Calculated properties

HSE06 run on Al2YLa (Amm2, orthorhombic) finished: density of states within about 0.2 eV of the Fermi level = 0.565 states/eV per atom, mean Fermi velocity = 2.867 10⁵ m/s
HSE03 run on CdSiF6 (R-3, rhombohedral) finished: calculated band gap = 7.16 eV
PBEsol run on Ca3SrTe2S2 (Cmmm, orthorhombic), +1.5% biaxial strain in the (001) plane, other dimensions held finished: energy relative to the unstrained cell = 4.217 meV/atom, mean in-plane stress, positive in tension = 1.550 GPa
r²SCAN run on EuGe2-type BaSi2, -1.2% uniaxial strain along [0001] finished: lattice constant a = 4.065 Å, lattice constant c = 5.313 Å, density = 4.225 g/cm³, mean distance to the nearest neighbour = 2.727 Å, shortest distance from Ba to its first shell of neighbours = 3.304 Å, longest distance from Ba to its first shell of neighbours = 3.304 Å; vs expt.: BaSi2 (high-pressure form, EuGe2 type, P-3m1): density = 4.26 g/cm³; unstrained BaSi2 (P-3m1): a = 4.065, c = 5.347 Å (polycrystal, powder XRD)
r²SCAN run on Sn2Cu2Ni (P-6m2, hexagonal), +2.4% shear strain between [1-100] and [0001] finished: lowest optical phonon at the zone centre (negative if imaginary) = 85.86 cm⁻¹
r²SCAN run on Si3Se4 (C2/m, monoclinic) finished: energy of formation = -0.04 eV/atom
PBEsol run on SnInTi4C2 (P-6m2, hexagonal) finished: volume = 14.6 Å³/atom
HISS+SOC run on Sn2VNb5 (P-4m2, tetragonal) finished: calculated band gap = 0.00 eV
HSE06+D3(BJ) run on HfZrSnS6 (R3) finished: lowest optical phonon at the zone centre (negative if imaginary) = 51.08 cm⁻¹
MACE-MPA-0 (machine-learned potential) run on NiPtCoMn (Pmmm, orthorhombic) (remark: without LO-TO splitting) finished: top optical phonon = 245 cm-1
r²SCAN+rVV10 run on InZr4O2Se (P-6m2, hexagonal) finished: density of states within about 0.2 eV of the Fermi level = 0.617 states/eV per atom
r²SCAN run on SbScF6 (R-3) finished: lowest optical phonon at the zone centre (negative if imaginary) = 67.13 cm⁻¹
SOGGA run on AlAgS2 (P3m1, trigonal), -1.6% biaxial strain in the (11-20) plane finished: volume = 17.3 Å³/atom; vs expt.: unstrained AlAgS2 (P3m1): volume = 18.14 Å³/atom (diffraction)
rVV10 run on HgCN2 (P2_1/c, monoclinic), -3% biaxial strain in the (010) plane finished: energy relative to the unstrained cell = 6.257 meV/atom, mean in-plane stress, positive in tension = -2.212 GPa
LDA run on OsKF6 (R-3m, rhombohedral) finished: energy of formation = -2.35 eV/atom
r²SCAN+rVV10+SOC run on TiZr2Te6 (P-3m1, trigonal) finished: calculated band gap = 0.00 eV